Calculated properties

Q: What does r2SCAN meta-GGA give for the copper scandium gallium selenide Cu2ScGaSe4 (I-42m) (remark: without LO-TO splitting)?
A: The highest Γ-point phonon frequency is 273 cm-1.

Q: What does r2SCAN+D3(BJ) give for Xe (P6_3/mmc) (under 4.5 GPa) (remark: without LO-TO splitting)?
A: The highest Γ-point phonon frequency is 102 cm-1.

Task: estimate the r2SCAN meta-GGA result for the manganese tin selenide Mn2SnSe4 (P2/m) (remark: without LO-TO splitting).
Answer: highest Γ-point phonon frequency 231 cm-1

Task: estimate the HSE06 hybrid DFT result for Ti4PtPd intermetallic (P4/mmm) (remark: without LO-TO splitting).
Answer: highest Γ-point phonon frequency 336 cm-1

Task: estimate the CHGNet 0.3.0 (machine-learned potential) result for the copper platinum oxide CuPtO3 (R-3) (remark: without LO-TO splitting).
Answer: highest Γ-point phonon frequency 544 cm-1

Task: estimate the SevenNet-0 (machine-learned potential) result for Ba2Al3Ge (P-6m2) (remark: without LO-TO splitting).
Answer: highest Γ-point phonon frequency 326 cm-1

Q: What does r2SCAN+D3(BJ) give for HgLaO6I (P312) (remark: without LO-TO splitting)?
A: The highest Γ-point phonon frequency is 716 cm-1.

Q: What does DFT (PBEsol) give for the titanium zirconium nitride Ti4ZrN4 (I4/m) ((001) plane strained biaxially by -4.5%) (remark: without LO-TO splitting)?
A: The highest Γ-point phonon frequency is 713 cm-1.

Task: estimate the PET-OMat-S (machine-learned potential) result for tetragonal SiS2 (remark: without LO-TO splitting).
Answer: highest Γ-point phonon frequency 527 cm-1
As measured, SiS2 (bulk chain structure of edge-sharing tetrahedra, Ibam) has a highest zone-centre phonon of 630 cm⁻¹ (Raman).

Q: What does r2SCAN meta-GGA give for the lead cadmium tin selenide Pb4CdSnSe6 (P-3m1) (remark: without LO-TO splitting)?
A: The highest Γ-point phonon frequency is 158 cm-1.

Q: What does r2SCAN meta-GGA give for the francium potassium iodide FrK3I4 (Cmmm) (remark: without LO-TO splitting)?
A: The highest Γ-point phonon frequency is 118 cm-1.

Q: What does DFT (PBEsol) give for wurtzite-derived Mg2PN3 (-0.5% uniaxial strain parallel to [001]) (remark: without LO-TO splitting)?
A: The highest Γ-point phonon frequency is 985 cm-1.